optB86b-vdW gives CrF2 in P21/c a ΔH_f of -2.30 eV per atom. Experiment gives it a formation enthalpy of -186.3 kcal/mol (298 K).
revPBE+D3 gives half-Heusler HfCoSb in F-43m a K_0 of 156 GPa.
RPBE gives aragonite CaCO3 (remark: of the electrons alone, at long wavelengths) a refraction index of 1.66 and a birefringence Δn of 0.172. In the lab, CaCO3 (Pnma) shows a refractive index of 1.632 (aragonite, at 589 nm, mean of principal indices) and a size of the birefringence of 0.155 (aragonite, at 589 nm).
PBE+U gives Pb2(VO)3(SeO3)5 in Pnma an average volume per atom of 15.7 Å³/atom. Experimentally, it has a volume of 14.74 Å³/atom (293 K, diffraction).
BLYP predicts that scheelite-type SrMoO4 in I41/a has a lattice parameter along the a axis of 5.524 Å and a cell parameter along the c axis of 12.354 Å. In experiments on SrMoO4 (I41/a), a = 5.39, c = 12.02 Å (tetragonal).
MS2 predicts that IrO2 in P42/mnm has an average volume per atom of 10.6 Å³/atom. As measured, IrO2 (P42/mnm) has a volume of 10.68 Å³/atom (diffraction).
PBEsol predicts that USi3 in Pm-3m has a μ_spin(U) of 0.00 Bohr magnetons.
HSEsol gives K3B6O10Cl in R3m an average volume per atom of 12.8 Å³/atom. When it is measured, the volume is 12.91 Å³/atom (293 K, diffraction).